Formula & Space group & System & Theory & Remark & Result & lab value \\
\hline
brookite (titanium(IV) oxide) & - & - & HSE06 & - & calculated Eg (direct) 3.87 eV & band gap 3.2 eV (brookite, direct) \\
zirconium(IV) selenide & No. 164 & - & QSGW with the vertex & - & quasiparticle band gap from QSGW including vertex corrections 1.44 eV; smallest direct gap in vertex-corrected quasiparticle self-consistent GW 2.14 eV & band gap 1.2 eV (1T), smallest direct gap 1.61 eV \\
Ga2Fe3Mn & No. 15 & - & r2SCAN & - & shear modulus of elasticity 63 GPa; Young's modulus 163 GPa & - \\
L12 GaFe3 & No. 221 & H interstitial & r2SCAN & - & H–host binding energy for a single guest atom 0.18 eV; effective volume of one added hydrogen atom 1.6 Å^3; change in total cell magnetisation on addition of one hydrogen atom -0.26 μB; net magnetic moment reduction caused by one added H atom 0.26 μB & - \\
alpha-CsCl & Pm-3m & - & r2SCAN+rVV10 & - & ρ 4.10 g/cm3; formation energy ΔEcp relative to the most competing phases -361 meV per atom; atomization energy per atom 3.39 eV/atom & density 3.97 g/cm³ (cubic), cohesive energy 3.27 eV per atom \\
Kurrol's salt (sodium metaphosphate) & No. 14 & - & r2SCAN & - & extraction voltage of the most weakly bound Na atom 6.04 V; effective volume of the most weakly bound Na atom -2.4 Å^3; binding energy of the most weakly bound Na atom 6.04 eV; ΔM_tot of the cell on removal of one Na atom 1 μB; voltage for removal of the first Na atom 6.04 V & - \\
aluminum(III) oxide & No. 2 & - & r2SCAN & - & average volume per atom 9.3 Å³/atom & Al2O3 (R-3c): volume 8.47 Å³/atom (diffraction) \\
(041)-oriented Cu2NiSr3 surface & No. 63 & spin-paired calculation & PBEsol & - & E_surf 0.48 J m⁻² & - \\
CaSi2Se5 & Cmce & - & r2SCAN & - & ρ 3.54 g/cm3; formation energy ΔEcp relative to the most competing phases 30 meV per atom; atomization energy per atom 3.95 eV/atom & - \\
RbSb & No. 19 & - & r2SCAN+rVV10 & - & ΔEf -0.57 eV/atom & formation enthalpy -100 kJ/mol (298.15 K, National Bureau of Standards selected value) \\
ThCeSb2 & No. 166 & - & r2SCAN & the magnetic order is undecided & max. atomic moment 1.07 μB; spontaneous magnetization 0.00 T; magnitude of the spin polarisation P at the Fermi energy 0.00 % & - \\
Mg2Ir3Te6 & P-31m & - & PBEsol & - & bulk modulus B0 69 GPa & - \\
AlZnMgAgTe4 & No. 7 & - & r2SCAN+rVV10 & - & net spin moment 0.00 μ_B/atom & - \\
V7TiO16 & No. 6 & - & r2SCAN & - & average volume per atom 11.4 Å³/atom & - \\
CrVO4-type iron orthovanadate & - & - & r2SCAN+U & - & average volume per atom 11.9 Å³/atom & volume 11.86 Å³/atom (diffraction) \\
Y2Th3Pa2Ge2Si11 & Pm & - & r2SCAN & - & net spin moment 0.00 μ_B/atom & - \\
CaF2 & P42/mnm & (100) surface & r2SCAN & - & E_surf 0.67 J m⁻² & CaF2 (Fm-3m): surface energy 0.45 J/m² (experimental) \\
AcTh3Ru4 & Pm & - & r2SCAN & - & average volume per atom 23.1 Å³/atom & - \\
BiAu2ThLa4 & No. 140 & - & r2SCAN+rVV10 & - & ρ 9.43 g/cm3; formation energy ΔEcp relative to the most competing phases 94 meV per atom; atomization energy per atom 4.87 eV/atom; DOS at EF 0.79 per eV per atom & - \\
fluorite europous fluoride & - & - & HSE06 & - & average volume per atom 16.8 Å³/atom & volume 16.23 Å³/atom (diffraction) \\
YNaCs2Br6 & No. 166 & - & r2SCAN & - & ρ 3.85 g/cm3; formation energy ΔEcp relative to the most competing phases 10 meV per atom; atomization energy per atom 3.55 eV/atom & YNaCs2Br6 (Fm-3m): density 3.9 g/cm³ (Ce-doped) \\
gallium(III) arsenate & No. 13 & - & r2SCAN & - & net spin moment 0.00 μ_B/atom & - \\
(001)-oriented Mg2Ag2SrLi4Na3Te8 surface & No. 12 & - & r2SCAN & - & electron work function 4.77 eV & - \\
Sn8Ir3Ru & No. 221 & - & r2SCAN & - & ΔEf -0.23 eV/atom & - \\
copper(I) perrhenate & No. 227 & - & r2SCAN & - & ΔEf -1.39 eV/atom & - \\
CuPt2Ni & No. 123 & - & r2SCAN & - & max. atomic moment 0.94 μB; spontaneous magnetization 0.30 T; magnitude of the spin polarisation P at the Fermi energy 37 %; energy of the lowest non-ferromagnetic order relative to the ferromagnetic state 5 meV per magnetic atom & - \\
In3CdGeN5 & No. 20 & - & HSE06 & - & calculated VBM–CBM gap 0.95 eV & - \\
AuCs3I2 & No. 164 & - & r2SCAN+rVV10 & - & m*_DOS,e 0.54 mₑ; m*_DOS,h 7.58 mₑ; smallest splitting between the lowest and next conduction bands near the conduction band minimum 0.31 eV; lightest principal electron mass 0.30 mₑ; maximum directional electron effective mass 0.85 mₑ; magnitude of the exchange splitting of the conduction band edge 0.00 eV & - \\
Ag2Mg10La & No. 69 & - & r2SCAN & - & ΔEf -0.13 eV/atom & - \\
(100)-oriented InBiF8 surface & No. 14 & - & HSE06, as a correction to r2SCAN+rVV10 & - & IP (HSE06) 12.22 eV; hybrid-functional (HSE06) electron affinity at the most stable facet 7.31 eV & - \\
RhPt2Ge & No. 63 & - & r2SCAN & - & average volume per atom 15.8 Å³/atom & - \\
inverse trirutile WCr2O6 & No. 136 & - & r2SCAN+U & - & shear modulus of elasticity 115 GPa; Young's modulus 296 GPa & - \\